Formula	Symmetry	Theory	Theoretical band gap [eV]	observed
GeSeS	C2/c	r2SCAN+D4	2.25	-
Hf3N4	R-3m	HSE06	2.44	Hf3N4 (I-43d): band gap 1.8 eV (at an unstated temperature, by x-ray absorption and emission)